Within PBEsol, Cr<sub>3</sub>MnGaIn (#99) is found to have an average volume per atom of 12.9 A^3/atom.
Within PBE+D3(BJ), In<sub>2</sub>SbBi (#99) (+1.2% biaxial strain in the (110) plane) is found to have an average volume per atom of 28.9 A^3/atom.
NbCu<sub>2</sub> (#181) (at 4.5 GPa) was studied in MACE-MPA-0 (machine-learned potential), where its average volume per atom equals 14.2 A^3/atom.
SnCSi<sub>2</sub>Te<sub>8</sub> (#156) was studied in SevenNet-l3i5 (machine-learned potential), where its average volume per atom equals 59.8 A^3/atom.
monoclinic AlNbO4 (C2/m) (-4.5% biaxial strain in the (001) plane) was studied in SevenNet-l3i5 (machine-learned potential), where its average volume per atom equals 11.6 A^3/atom.
Within PBE, BiFe<sub>2</sub>AlO<sub>6</sub> (#146) (-0.8% biaxial strain in the (0001) plane) is found to have an average volume per atom of 11.2 A^3/atom.
Ru<sub>3</sub>IrO<sub>8</sub> (#65) (+1% biaxial strain in the (010) plane) was studied in GFN1-xTB (tight binding), where its average volume per atom equals 10.9 A^3/atom.
Within LDA, trisodium phosphate (Na<sub>3</sub>PO<sub>4</sub>) (#121) is found to have an average volume per atom of 13.0 A^3/atom.
PdAs<sub>6</sub>H<sub>12</sub>O<sub>4</sub> (#12) was studied in r2SCAN+rVV10 (remark: doubtful: two programs disagree under rev-vdW-DF2), where its average volume per atom equals 13.9 A^3/atom.
ordered CaZr<sub>0.5</sub>Ti<sub>0.5</sub>O<sub>3</sub> (#99) was studied in PBEsol, where its average volume per atom equals 13.0 A^3/atom.
Within PBE, GaScN2 (Pmc21) is found to have an average volume per atom of 13.1 A^3/atom.
Zr<sub>2</sub>FeSe<sub>2</sub>S<sub>2</sub> (#8) (+1% biaxial strain in the (001) plane) was studied in SevenNet-l3i5+D3(BJ) (machine-learned potential), where its average volume per atom equals 20.1 A^3/atom.
Within PBEsol, Ti4ZnSnC2 (P-6m2) is found to have an average volume per atom of 14.0 A^3/atom.
SnZnO2 (P4mm) was studied in r2SCAN+rVV10, where its average volume per atom equals 16.7 A^3/atom.
Within PET-OMAD-S (machine-learned potential), ordered W<sub>0.5</sub>Mo<sub>0.5</sub>N (#44) (-0.8% biaxial strain in the (010) plane) is found to have an average volume per atom of 9.8 A^3/atom.
Within PET-OMat-S (machine-learned potential), B2 NiMn (Pm-3m) is found to have an average volume per atom of 12.4 A^3/atom. Experiment gives it a volume of 13.23 Å³/atom (diffraction).
palmierite-type Ba<sub>3</sub>Nb<sub>2</sub>O<sub>8</sub> (+1.5% uniaxial strain along [1-100]) was studied in r2SCAN, where its average volume per atom equals 17.5 A^3/atom. Measurements on unstrained Ba3Nb2O8 (R-3m) find a volume of 17.29 Å³/atom (diffraction).
Within rev-vdW-DF2, Sn<sub>4</sub>SiC<sub>3</sub> (#156) is found to have an average volume per atom of 18.0 A^3/atom.
Within CHGNet 0.3.0+D3(BJ) (machine-learned potential), Ga2PAs (Cm) (+3% uniaxial strain along [100]) is found to have an average volume per atom of 21.3 A^3/atom.
SrAg<sub>5</sub> (#191) was studied in PBEsol, where its average volume per atom equals 20.8 A^3/atom. Experimentally, it has a volume of 21.47 Å³/atom (diffraction).
In2Ga3Sb5 (I-4m2) (+0.8% biaxial strain in the (001) plane) was studied in PBEsol, where its average volume per atom equals 31.1 A^3/atom.
Within r2SCAN, KCdSb (#129) (-1.5% uniaxial strain along [110]) is found to have an average volume per atom of 32.0 A^3/atom.
Ba<sub>2</sub>NbTiO<sub>6</sub> (#123) was studied in PET-OMat-S (machine-learned potential), where its average volume per atom equals 13.8 A^3/atom.
TiVO<sub>4</sub> (#119) (started as Pmn21) was studied in LDA, where its average volume per atom equals 10.6 A^3/atom.
Within PBE, ordered IrNiSi<sub>0.5</sub>Ge<sub>1.5</sub> (#6) is found to have an average volume per atom of 14.6 A^3/atom.
Within r2SCAN+D3(BJ), PtSeTe (P-3m1) (P-3m1 order with 25% unlike pairs) is found to have an average volume per atom of 22.7 A^3/atom.
Within PBE+D3(BJ), ordered W<sub>0.5</sub>Mo<sub>0.5</sub>PI (#187) is found to have an average volume per atom of 19.4 A^3/atom.
Within GFN1-xTB (tight binding), Cu<sub>7</sub>Zn (#10) (-0.8% biaxial strain in the (001) plane) is found to have an average volume per atom of 14.6 A^3/atom.
Within PET-MAD-S 1.6 (machine-learned potential), Cs2LiSbBr6 (Amm2) is found to have an average volume per atom of 35.7 A^3/atom.
B<sub>5</sub>P<sub>2</sub>As<sub>2</sub>Sb (#44) was studied in SCAN, where its average volume per atom equals 13.6 A^3/atom.
ordered Sn<sub>0.4</sub>Si<sub>0.6</sub> (#8) (+1% biaxial strain in the (001) plane) was studied in r2SCAN, where its average volume per atom equals 25.7 A^3/atom.
HfZr<sub>5</sub>Au<sub>2</sub>Ag (#42) was studied in MACE-MPA-0 (machine-learned potential), where its average volume per atom equals 21.1 A^3/atom.